compound; symmetry; case; functional; formation energy [eV per atom]; observed
rhombohedral B12Mo2Nb3; #166; -; DFT-r2SCAN; -0.57; -
monoclinic Al9Sb7Te3; #8; -; r²SCAN+rVV10; -0.29; -
tetragonal B4BaOs4; #86; -; BEEF-vdW; -0.14; -
monoclinic SSeSi; #12; -; DFT-r2SCAN; -0.63; -
monoclinic Nb2STc; #11; spin polarization neglected; DFT-r2SCAN; -0.62; -
NbS3; P21/m; -; vdW-DF-cx; -0.90; -
Cr2Ti2O7; P-1; -; r²SCAN+U; -2.84; -
In3Ga4AlSe12S8; P1; -; r²SCAN+rVV10; -0.52; -
cubic iron mononitride; #216; -; DFT-r2SCAN; -0.14; -
hexagonal MoNRe2; #187; -; DFT-r2SCAN; -0.21; -
RhO2; I4/m; -; r²SCAN+rVV10; -0.88; RhO2 (P42/mnm): formation enthalpy = -244.9 kJ/mol (powder, 298.15 K, solid-state EMF cell)
tetragonal AgCuGeMgTe4; #82; -; r²SCAN+rVV10; -0.30; -
monoclinic HfNNbOS2; #4; -; DFT-r2SCAN; -1.91; -
rhombohedral BiFN; #160; -; r²SCAN+rVV10; -0.46; -
rhombohedral BNNb3; #148; -; DFT-r2SCAN; -0.79; -
rhombohedral B6Ba7HfO18; #148; -; DFT-r2SCAN; -3.10; -
trigonal Al4N10ScTi5; #156; -; DFT-r2SCAN; -1.77; -
orthorhombic Pb2Se5; #18; -; r²SCAN+rVV10; -0.35; -
Ag2MgSnS4; I-4; -; DFT-r2SCAN; -0.67; -
CdGa4ON4; R3m; -; r²SCANh; -0.76; -
rhombohedral Fe6O12W; #148; -; DFT-r2SCAN; -1.75; -
NiAs-type magnesium selenide; -; -; DFT-r2SCAN; -1.45; MgSe (NaCl type (B1), Fm-3m): formation enthalpy = -272 kJ/mol (298 K)
Ir3Ge2Te; P21/c; -; DFT (LDA); -0.22; -
monoclinic BiHgMg2Na7O12Te; #5; -; DFT-r2SCAN; -1.72; -
rhombohedral Bi2Li2Na2Sr; #166; -; HSE06+D3; -0.76; -
cubic AlZn3; #221; -; DFT-r2SCAN; 0.04; -
cubic Be6GeO12Si4; #217; -; DFT-r2SCAN; -2.70; -
tetragonal Ba2InO6V; #99; -; r²SCAN+rVV10; -2.81; -
tetragonal B2Ni2Ta; #139; -; DFT-r2SCAN; -0.55; -
orthorhombic CoCsS3Tm; #63; -; r²SCAN+rVV10; -1.63; -
rhombohedral potassium metaniobate; #160; -; r²SCANh; -2.78; KNbO3 (orthorhombic perovskite, Amm2): formation enthalpy = -1336 kJ/mol, or -2.769 eV/atom (powder, 298 K, oxide melt solution calorimetry with thermochemical cycle)
hexagonal Au2BaCu3; #191; -; DFT-r2SCAN; -0.24; -